Simulation summary

According to PBEsol, ordered ZnSn0.75Ge0.25N2 in P1 has a mean atomic volume of 12.8 Å^3/atom.
At the r2SCAN level, ordered Cs0.5K0.5SbS0.5Se1.5 in P1 shows a mean atomic volume of 37.0 Å^3/atom.
According to r2SCAN, ordered Ba0.5Sr0.5HN in Amm2 has a mean atomic volume of 16.7 Å^3/atom.
At the HSE06 level, Ga5N2AsSb2 in Cm shows a mean atomic volume of 19.4 Å^3/atom.
At the EAM (force field) level, FeNi7 in Fm-3m shows a mean atomic volume of 11.0 Å^3/atom.
At the rev-vdW-DF2 level, ZrKO3 in C2/m shows a mean atomic volume of 14.5 Å^3/atom.
According to PBEsol, ordered MgZn0.5Cd0.5PtO4 in Imm2 (+1% strain applied along the [010] axis) has a mean atomic volume of 11.6 Å^3/atom.
At the PBEsol+U level, Zn2MgO3 in I-4m2 ((001) in-plane biaxial strain of +2%) shows a mean atomic volume of 11.5 Å^3/atom.
At the HSE06+D3(BJ) level, Ti2HfS4Se2 in P-3m1 shows a mean atomic volume of 19.9 Å^3/atom.
According to LDA, MoW5 in P-3m1 has a mean atomic volume of 15.4 Å^3/atom.
At the PET-OMat-S (machine-learned potential) level, gallium arsenide (GaAs) in P42/mnm ((001) in-plane biaxial strain of +1.2%) shows a mean atomic volume of 25.6 Å^3/atom. As measured, unstrained GaAs (F-43m) has a volume of 22.59 Å³/atom (diffraction).
According to PBEsol, ordered In0.25Ga0.5Al0.25As in P-42m has a mean atomic volume of 24.0 Å^3/atom.
At the PET-MAD-S 1.6 (machine-learned potential) level, MoTi2Si in Ama2 shows a mean atomic volume of 14.9 Å^3/atom.
According to PBEsol, AuAgSr2O4 in C2/m has a mean atomic volume of 15.3 Å^3/atom.
At the MACE-MPA-0 (machine-learned potential) level, ordered In0.8Ga0.2P in I-4 shows a mean atomic volume of 25.5 Å^3/atom.
At the HSE12s level, ordered NbAs0.25P0.75 in C2 ((001) in-plane biaxial strain of +1.5%) shows a mean atomic volume of 16.4 Å^3/atom.